Simulation summary

* NaScNb2O6 [P4/mmm]: DFT (PBE) a-axis length 3.990 angstrom, lattice constant c 7.926 angstrom, mass per unit volume 4.604 g/cc, avg. NN distance rNN 2.142 angstrom
* ThCo2Ge2 [P4/nmm], spins ferromagnetic: DFT-LDA (remark: doubtful) maximum local spin moment 0.037 μ_B
* Al2Cu [P4/mmm]: SCAN (remark: doubtful) Fermi-surface average of vF 10.77 10⁵ m/s
* HfZr3N4 [P-3m1], P-3m1 order with 25% unlike pairs: WC density of electronic states g(E) within roughly 0.4 eV on either side of the Fermi level 0.274 states/eV per atom
* elpasolite dipotassium sodium hexafluoroaluminate, (111) in-plane biaxial strain of +1%: DFT (PBE) (remark: doubtful) directional harmonic mean hole mass ⟨1/mh*⟩⁻¹ 4.139 m0
* Al4MgZnO8 [F-43m], (111) in-plane biaxial strain of +2%: SevenNet-l3i5 (machine-learned potential) atomic volume 10.0 A^3/atom
* Li2TaNbO6 [R-3], (0001) in-plane biaxial strain of -3%: HSE06@PBE calculated minimum direct energy gap 5.014 eV
* cinnabar mercury telluride, at a pressure of 2 GPa: MACE-MPA-0 (machine-learned potential) (remark: without LO-TO splitting) highest phonon wavenumber at q = 0 (without LO–TO splitting) 163 cm⁻¹ [observed: HgTe (zinc blende, F-43m): highest zone-centre phonon 116 cm⁻¹ (film, 1.5 K, resonant Raman scattering)]
* Sc2SeTe2, sheet, -2.4% uniaxial strain in its plane, at right angles to a shortest lattice vector: DFT (PBEsol) avg. NN distance rNN 2.748 angstrom, thickness excluding van der Waals radii 6.710 angstrom, d_min(Sc–first shell) 2.598 angstrom, maximum first-shell bond length around scandium 3.000 angstrom, in-plane transverse strain 0.628 %
* W2S3Se, 2D sheet, uniaxially strained by +1% along a shortest lattice vector: GFN1-xTB (tight binding) strain energy 1.014 meV atom⁻¹, in-plane uniaxial stress (+ tensile, − compressive) 1.065 N/m
* Y3In2Al3N8 [Cm]: PET-OMAD-S (machine-learned potential) Hill-averaged shear modulus GH 91.45 GPa, E_VRH 230.8 GPa, Hill-averaged Poisson ratio 0.262, polycrystalline longitudinal sound velocity 6.808 km/s, isotropic aggregate VS 3.866 km/s, Debye temperature ΘD from the average sound velocity 563.8 K
* Zr5Sn3O [P63/mcm], +2.25% shear strain between [0001] and [1-100]: r2SCAN meta-GGA density of electronic states g(E) within roughly 0.4 eV on either side of the Fermi level 0.480 states/eV per atom, strain energy 1.726 meV atom⁻¹, σ_shear 1.325 GPa
* zinc-blende gallium antimonide [F-43m], under uniaxial strain of +2% in the [001] direction: DFT (PBEsol) strain energy 1.873 meV atom⁻¹, longitudinal stress in uniaxial tension (+) or compression (−) 1.155 GPa
* SiGe [Pm], (001) in-plane biaxial strain of +2%: DFT (PBE) atomic volume 22.8 A^3/atom
* RuCoNiSi6 [P3m1]: DFT (PBEsol) a-axis length 3.804 angstrom, lattice constant c 9.599 angstrom, mass per unit volume 5.346 g/cc, avg. NN distance rNN 2.312 angstrom, d_min(Si–first shell) 2.257 angstrom, maximum first-shell bond length around silicon 2.948 angstrom
* CuZn2O3 [P3m1]: DFT (PBE) calculated band-gap energy 0.00 eV
* Ho2Cr2O7 [I4_1/a]: PBE+U atomic volume 11.4 A^3/atom
* BaSrSb4O12 [P2/m], (001) in-plane biaxial strain of -0.75%: DFT (PBE) maximum first-shell bond length around barium 2.689 angstrom, out-of-plane strain normal to (001) 0.693 %
* CSn3 [Pm]: DFT (PBEsol) mass per unit volume 6.249 g/cc, avg. NN distance rNN 2.338 angstrom, a-axis length 7.885 angstrom, unit cell dimension b 3.431 angstrom, lattice constant c 10.97 angstrom, conventional-cell β 98.56 °
* germanium telluride (GeTe), 2D sheet: GLLB-SC calculated band-gap energy 0.99 eV
* Hg3Zn2S3Se2 [Cm]: r2SCAN meta-GGA effective mass of electrons 0.06 m0
* Ge2Ga2Te5 [P-3m1], -1.2% biaxial strain in the (0001) plane: rVV10 mean in-plane stress (negative in compression) -0.907 GPa
* RbLaAsCl [R3m]: PBE0@PBE calculated minimum direct energy gap 3.344 eV
* Er2CuAl3 [R-3m], under uniaxial strain of +0.8% in the [0001] direction: DFT-LDA density of electronic states g(E) within roughly 0.2 eV on either side of the Fermi level 3.934 states/eV per atom, spin polarization near the Fermi level -86.33 %, maximum local spin moment 2.398 μ_B, strain energy 0.383 meV atom⁻¹, longitudinal stress in uniaxial tension (+) or compression (−) 0.963 GPa